First-principles data

crystal & symmetry & system & lab value & theory & remark & result \\
\hline
tungsten chromium cobalt boride WCrCo$_2$B$_2$ & Pmn2$_1$, #31 & copper dissolved at low concentration & - & DFT-r2SCAN & - & copper heat of solution 0.82 eV; ΔH$_{sol}$(Cu) at saturation 0.82 eV; change in crystal volume on incorporating a single copper impurity 1.2 Å^3; change in heat of solution ΔH$_{sol}$ on going from the elemental reference to saturation 0.00 eV \\
melilite-type Ba$_2$Ge$_2$OS$_6$Zn & - & - & volume = 24.96 Å³/atom (diffraction) & DFT-r2SCAN & - & volume 25.1 A^3/atom \\
L12 CoNi$_3$ & Pm-3m, #221 & - & - & DFT-r2SCAN & - & E$_{form}$ 0.02 eV atom⁻¹ \\
titanium niobium nitride Ti$_3$NbN$_4$ & Pm-3m, #221 & (100) surface plane & - & DFT-r2SCAN & - & adsorption energy of intact H$_2$O (r²SCAN) -0.66 eV \\
ordered MgSe$_{0.5}$S$_{0.5}$ & I-42d, #122 & - & - & DFT-r2SCAN & - & crystal density 2.73 g cm⁻³; decomposition energy (negative if stable) 21 meV atom⁻¹; E$_{coh}$ 3.78 eV atom⁻¹ \\
potassium scandium antimonide KSc$_2$Sb$_2$ & I4/mmm, #139 & - & - & r2SCAN+rVV10 & - & volume 33.0 A^3/atom \\
Ca27Mn4SnO32 & Cmmm & - & - & r2SCAN+U & - & magnetization M 0.00 μ_B/atom \\
lithium silver gallium bromide Li$_3$Ag$_{14}$GaBr$_{18}$ & P31m, #157 & - & - & DFT-HSE06 & - & calculated E$_g$ 2.03 eV \\
C$_5$Hf$_2$NbWZr & P6$_3$mc, #186 & - & - & DFT-r2SCAN & - & bulk modulus K 285 GPa \\
(01-11) AlH$_3$NO$_4$P surface & P3, #143 & - & - & r2SCAN+rVV10 & may be polar & E$_{surf}$ 0.97 J m-2 \\
CeFGdO$_3$ & Cmme, #67 & - & - & DFT-r2SCAN & - & G 69 GPa; Young's modulus E 182 GPa \\
AgBaO$_4$P & Pnma, #62 & - & - & DFT-HSE06 & - & calculated E$_g$^dir 3.63 eV \\
AgCu2PSe4 & I-4 & - & - & HSE06+D3 & - & E$_{form}$ -0.16 eV atom⁻¹ \\
scandium niobium carbide Sc$_6$Nb$_{21}$C$_{26}$ & Fm-3m, #225 & - & - & DFT-r2SCAN & - & crystal density 6.83 g cm⁻³; decomposition energy (negative if stable) 16 meV atom⁻¹; E$_{coh}$ 7.45 eV atom⁻¹; D(E$_F$) 0.32 per eV per atom \\
zinc tantalum sulfide ZnTa$_3$S$_6$ & P6$_3$22, #182 & - & - & DFT-r2SCAN & - & volume 18.1 A^3/atom \\
andalusite-type Al$_2$GeO$_5$ & - & - & - & DFT-HSE06 & - & calculated E$_g$^dir 5.70 eV \\
lanthanum bismuth aluminum oxide LaBiAl$_2$O$_6$ & R3, #146 & (2-1-13) surface plane & - & DFT-r2SCAN & - & E$_{surf}$ 1.29 J m-2 \\
hafnium molybdenum nitride Hf$_2$Mo$_3$N$_6$ & P6$_3$/mcm, #193 & (11-20) surface plane & - & DFT-r2SCAN & - & E$_{surf}$ 1.82 J m-2 \\
TlF$_3$·H$_2$O & Cm, #8 & - & - & r2SCAN+rVV10 & - & crystal density 6.13 g cm⁻³; decomposition energy (negative if stable) 15 meV atom⁻¹; E$_{coh}$ 3.42 eV atom⁻¹ \\
calcium tin sulfide Ca$_2$SnS$_4$ & Cmmm, #65 & - & - & DFT-HSE06 & - & calculated E$_g$^dir 2.06 eV \\
ZnBeO2 & Pca21 & interstitial Au & - & the study of a defect (r2SCAN, against HSE06's band edges) & - & defect formation energy at mid-gap under the most favorable growth conditions 6.02 eV; Au_i formation energy (E$_F$ at midgap, elemental Au reference) 6.02 eV \\
Zr$_2$W$_3$Re intermetallic & Pmma, #51 & (011) surface plane & - & DFT-r2SCAN & - & E$_{surf}$ 3.18 J m-2 \\
ordered Sn$_{0.75}$Ge$_{1.25}$O$_3$ & R-3, #148 & - & - & DFT-r2SCAN & - & E$_{form}$ -1.64 eV atom⁻¹ \\
Ta3C2 & P63mc & - & - & DFT-r2SCAN & - & magnetization M 0.00 μ_B/atom \\